tetragonal CaNi2In2(100) in I4/mmm, 6.5 Å film; HSE06; theoretical energy band gap: 0.00 eV
η-AuSn4 in Ccce; r²SCAN+SOC; theoretical energy band gap: 0.00 eV
tetragonal Ag4Sn(110) in I4/m, 9.2 Å film; HSE06; theoretical energy band gap: 0.00 eV
monoclinic HfZrCo2Zn2 in Pm; vdW-DF2; theoretical energy band gap: 0.00 eV
IrNiSn4 in P4/mmm; BEEF-vdW; theoretical energy band gap: 0.00 eV
FePt4Pd4 in I4/mmm; optPBE-vdW; theoretical energy band gap: 0.00 eV
rhombohedral SrMgPdAg(11-20) in R3m, 11.5 Å film; HSE06; theoretical energy band gap: 0.00 eV
monoclinic Ag2GeS3 in Cc; PBEsol+D3(BJ); theoretical energy band gap: 0.55 eV [measured: Ag2GeS3 (Cmc21): optical gap = 2.04 eV (extrapolated as for an indirect gap, at an unstated temperature, by diffuse reflectance, on a polycrystalline sample)]
orthorhombic CdZn2S3(100) in Imm2, 9.7 Å film; HSE06; theoretical energy band gap: 3.10 eV
rhombohedral Pt3AuSb8(0001) in R-3, 3.8 Å film; PBEsol; theoretical energy band gap: 0.00 eV
orthorhombic CsC(010) in Pnma, 7.4 Å film; HSE06 (remark: doubtful: the cells may differ in a second way, such as a distortion that only some of them made, so their differences needn't come from the stated change); theoretical energy band gap: 2.79 eV
monoclinic TaPdTe2 in P21/c, isolated sheet, 1 layer; LDA (VWN); theoretical energy band gap: 0.00 eV